W₂TaN₃ in R32 / PET-OMat-S (machine-learned potential) / shear modulus (Hill average) 165.9 GPa / Young's modulus (Hill average) 428.9 GPa / elastic constant C11 604.9 GPa / elastic constant C12 204.8 GPa / elastic constant C13 230.1 GPa / elastic constant C33 569.1 GPa
indium in I4̄3d, ε_biax = -3% in the (001) plane / GGA-PBEsol (remark: doubtful) / energy relative to the unstrained cell 5.579 meV/atom
tetragonal cadmium diphosphide / PET-MAD-S 1.6 (machine-learned potential) / formation energy -0.20 eV/atom
titanium orthosilicate in Cmmm, ε_biax = +0.5% in the (010) plane / rigid-ion Morse (force field) / lowest optical phonon at the zone centre (negative if imaginary) -55.95 cm⁻¹
ZnMg₅O₆ in P31m, ε_biax = +3% in the (101̄0) plane / PET-MAD-S 1.6 (machine-learned potential) / energy relative to the unstrained cell 12.14 meV/atom / mean in-plane stress, positive in tension 5.665 GPa
AlGa₂ScO₆ in R3 / GGA-PBE / hole mass (harmonic mean over directions) 2.203 m_e
NbS2Cl2 in C2/m, -2.4% uniaxial strain along [001] / WC / hole mass (harmonic mean over directions) 2.033 m_e
Mn₂YO₄ in C2/c / PW91 (remark: not the ground state) / net magnetic moment 1.29 μB/atom
AlGa₃O₆ in Cm, -1.5% biaxial strain in (010), no Poisson relaxation / HSE06@PBE / computed band gap 4.74 eV; vs expt.: Al0.5Ga1.5O3 (alloy, monoclinic beta, C2/m): band gap = 5.15 eV (film, XPS energy loss onset)
Al₂PtCo in P4/mmm / GGA-PBE / volume 13.2 Å³/atom
rocksalt sodium bromide in Fm3̄m, ε_biax = +4.5% in the (001) plane / PET-OMat-S (machine-learned potential) / lowest optical phonon at the zone centre (negative if imaginary) 70.80 cm⁻¹
Ga₃PAs₂ in P3m1 / GGA-PBE / lattice constant a 4.006 Å / lattice constant c 9.812 Å / density 4.748 g/cm³ / mean distance to the nearest neighbour 2.433 Å / shortest distance from Ga to its first shell of neighbours 2.387 Å / longest distance from Ga to its first shell of neighbours 2.487 Å
W₂CuTi in R3m, cell parameters taken from TiCuAl₂ / GGA-PBEsol / density of states within about 0.2 eV of the Fermi level 1.148 states/eV per atom / Drude plasma energy (mean over directions) 4.072 eV / Drude plasma energy (in the basal plane) 4.635 eV / Drude plasma energy (along c) 2.604 eV / resistivity times mean free path, ρλ (mean over directions) 9.807 10⁻¹⁶ Ω m² / resistivity times mean free path, ρλ (in the basal plane) 7.753 10⁻¹⁶ Ω m²
Cu₂Co in Fm3̄m / GGA-PBEsol (remark: without LO-TO splitting) / highest zone-center phonon frequency 260 cm-1
SnVS₄ in P3m1, ε_biax = -2.25% in the (0001) plane / PBE+D3(BJ) / volume 19.2 Å³/atom
In₄SbBi₃ in Pmma, Pmma atomic arrangement with 25% mixed pairs / GGA-PBE / volume 30.7 Å³/atom
stumpflite (PtSb), ε_biax = +2% in the (0001) plane / r2SCAN meta-GGA / density of states within about 0.2 eV of the Fermi level 0.425 states/eV per atom / mean Fermi velocity 8.199 10⁵ m/s / energy relative to the unstrained cell 11.02 meV/atom / mean in-plane stress, positive in tension 4.056 GPa
magnesium germanium nitride in R3̄m, +0.8% [0001] uniaxial strain / GGA-PBE / computed smallest direct gap 2.627 eV; vs expt.: MgGeN2 (Pna21): band gap = 4.28 eV (film, optical transmittance)
SiSn in Pmma, ε_biax = -0.8% in the (001) plane / GFN1-xTB (tight binding) / volume 26.7 Å³/atom
SbTe in P63/mmc / PBE+D3(BJ) / volume 37.5 Å³/atom
Pb8S2Se3Te3 in Pmm2 / GGA-PBEsol (remark: doubtful: it includes the strain energy of another functional's geometry) / formation energy -0.41 eV/atom
WTa₂C₃ in C2/m, ε_biax = +1% in the (001) plane / GGA-PBEsol / volume 10.8 Å³/atom
silver nitrate in R3̄c / DFT-LDA / elastic constant C33 55.32 GPa / elastic constant C44 15.19 GPa
zinc telluride in F4̄3m / GGA-PBE (remark: without LO-TO splitting) / highest zone-center phonon frequency 168 cm-1; vs expt.: highest zone-centre phonon = 177 cm⁻¹ (zinc blende, single crystal, 300 K, off-resonance Raman)
V₂NiPt₃Si₂ in Pm / GGA-PBEsol / volume 13.7 Å³/atom
CaCo2P2 in I4/mmm / GGA-PBEsol / net magnetic moment 0.21 μB/atom
ZnKSb in P6₃mc / PET-OMAD-S (machine-learned potential) / volume 34.2 Å³/atom; vs expt.: ZnKSb (P63/mmc): volume = 31.24 Å³/atom (diffraction)
ScIn2AlN4 in Cm / GGA-PBE / mean distance from the Sc site to its 4 nearest neighbours 2.097 Å
InAlAsP in Pm / SevenNet-0 (machine-learned potential) / formation energy -0.39 eV/atom
NiPtSi₂ in Pmn2₁, at a pressure of 3 GPa / GGA-PBE / volume 13.7 Å³/atom
YGa₆InN₈ in P4̄2m / PET-MAD-S 1.6 (machine-learned potential) (remark: without LO-TO splitting) / highest zone-center phonon frequency 695 cm-1
hafnium diboride in P6/mmm, cell parameters taken from TaB₂ / r2SCAN meta-GGA / density of states within about 0.2 eV of the Fermi level 0.094 states/eV per atom